## ordered RbGaSe0.5Te1.5 (space group C2)
LDA results
cell volume per atom: 33.1 Å^3/atom

## VZr2TiN4 (space group Cmmm)
MACE-MPA-0 (machine-learned potential) results
cell volume per atom: 10.9 Å^3/atom

## Mg2ZnIn2Se6 (space group P1)
PBEsol results
cell volume per atom: 26.6 Å^3/atom

## ordered Mg0.75Zn0.25O (space group P-6m2), +3% uniaxial strain along [11-20]
vdW-DF-cx results
cell volume per atom: 11.5 Å^3/atom

## ScHf3Ti2 (space group Amm2)
PET-OMAD-S (machine-learned potential) results
cell volume per atom: 20.2 Å^3/atom

## Mg2BeHgZn2TeS5 (space group P1)
PET-OMAD-S (machine-learned potential) results
cell volume per atom: 21.5 Å^3/atom

## Zr3ON (space group R32)
PBEsol results
cell volume per atom: 14.1 Å^3/atom

## zinc-blende GaSb (space group F-43m), at 1.5 GPa
r2SCAN+D3(BJ) results
cell volume per atom: 27.7 Å^3/atom

## ScAgMo2O8 (space group I-4m2), at 7.5 GPa
PBEsol results
cell volume per atom: 12.6 Å^3/atom

## NiAlP (space group F-43m)
BLYP results
cell volume per atom: 14.5 Å^3/atom

## AgGaO2 (silver gallium oxide) (space group I-42d), -1.2% uniaxial strain along [110]
SevenNet-0 (machine-learned potential) results
cell volume per atom: 14.1 Å^3/atom
measured: unstrained AgGaO2 (Pna21): volume 13.59 Å³/atom (293 K, diffraction)

## YAgPb2S4 (space group P2/m)
r2SCAN results
cell volume per atom: 24.0 Å^3/atom

## YScIn2N4 (space group P4mm), +1% biaxial strain in the (001) plane
vdW-DF3-opt1 results
cell volume per atom: 12.9 Å^3/atom

## SrPtGa3 (space group I4mm), at 5 GPa
MACE-MPA-0 (machine-learned potential) results
cell volume per atom: 19.6 Å^3/atom

## Sn2GeSi (space group P-4m2), at 4 GPa
MACE-MPA-0 (machine-learned potential) results
cell volume per atom: 26.4 Å^3/atom

## PbGe2SSe2 (space group P-3m1)
PBEsol results
cell volume per atom: 22.7 Å^3/atom